We ran HSE06@PBE on zinc-blende InP (space group F-43m) (-0.75% biaxial strain in the (111) plane) and found that its computed energy gap is 1.38 eV. In experiments on unstrained InP (F-43m), the band gap is 1.35 eV (300 K).

We ran PBEsol on LiCuGa2Te4 (space group I-4) and found that its mass per unit volume is 5.367 g/cm^3, its mean NN distance is 2.593 angstrom, its cell length a is 6.092 angstrom, its unit cell dimension c is 12.01 angstrom, its average nearest-neighbor distance around Li (CN = 4) is 2.671 angstrom and its average nearest-neighbor distance around Cu (CN = 4) is 2.560 angstrom.

We ran PET-OMat-S (machine-learned potential) on AlB2-type ZrB2 (space group P6/mmm) and found that its shear modulus (VRH average) is 223.3 GPa, its E_Hill is 504.3 GPa, its elastic stiffness constant C11 is 529.4 GPa, its elastic stiffness constant C12 is 38.09 GPa, its elastic stiffness constant C13 is 123.9 GPa and its elastic stiffness constant C33 is 408.8 GPa. In the lab, ZrB2 (P6/mmm) shows a shear modulus of 221.2 GPa, a Young's modulus of 503 GPa (297 K), a C11 of 567.8 GPa (single crystal, 300 K), a C12 of 56.9 GPa (single crystal, 300 K), a C13 of 120.5 GPa (single crystal, 300 K) and a C33 of 436 GPa (hexagonal).

When HfRuPtSi2 (space group I-4m2) is calculated with PBE+SOC, the density of states within about 0.2 eV of the Fermi energy is 0.350 states/eV per atom.

When rock salt CsF (space group Fm-3m) (at 2 GPa) is calculated with GW (G0W0 from PBE), the computed energy gap is 8.42 eV. In the lab, CsF (rocksalt, Fm-3m) at ambient pressure shows a band gap of 9.9 eV.

When AlAs (+3% uniaxial strain along [110]) is calculated with GFN1-xTB (tight binding), the V/N is 21.9 Å³/atom. In experiments on unstrained AlAs (F-43m), the volume is 22.67 Å³/atom (diffraction).

We ran PBEsol on KCu2Se2 (space group I4/mmm) and found that its V/N is 20.8 Å³/atom. When KCu2Se2 (Fmmm) is measured, the volume is 21.91 Å³/atom (diffraction).

When rhombohedral Sb (space group R-3m) is calculated with SevenNet-0 (machine-learned potential), the V/N is 32.1 Å³/atom. Experiment gives Sb (R-3m) a volume of 29.96 Å³/atom (4 K, diffraction).

We ran MS2 on TaC (space group P-62m) and found that its density of states within about 0.2 eV of the Fermi energy is 0.619 states/eV per atom.

When sphalerite-type CdSe is calculated with PBEsol, the cell length a is 6.090 angstrom, the mass per unit volume is 5.629 g/cm^3, the mean NN distance is 2.637 angstrom and the average nearest-neighbor distance around Cd (CN = 4) is 2.637 angstrom. In the lab, CdSe (F-43m) shows a = 6.05 Å (β (cubic)) and a density of 5.74 g/cm³ (zincblende, 300 K).

We ran LDA on CaPd2P2 (space group I4/mmm) and found that its density of states within about 0.2 eV of the Fermi energy is 0.354 states/eV per atom.

When InAl2N3 (space group I-4m2) (-4.5% biaxial strain in the (001) plane) is calculated with PET-OMat-S (machine-learned potential), the V/N is 11.7 Å³/atom.

When Ge is calculated with PBE (remark: doubtful), the density of states within about 0.2 eV of the Fermi energy is 0.030 states/eV per atom.

When 3C-SiC (space group F-43m) is calculated with PBE, the conduction-band effective mass is 0.29 mₑ. In experiments on it, the electron mass is 0.31 m_e (zincblende).

When Mo3Ni (space group Pm-3m) is calculated with r2SCAN (remark: without LO-TO splitting), the highest Γ-point phonon frequency is 267 cm-1.

When ZrNbCN (space group P3m1) is calculated with SevenNet-l3i5 (machine-learned potential), the lowest optical phonon frequency at Γ (imaginary shown as negative) is 184.4 cm-1.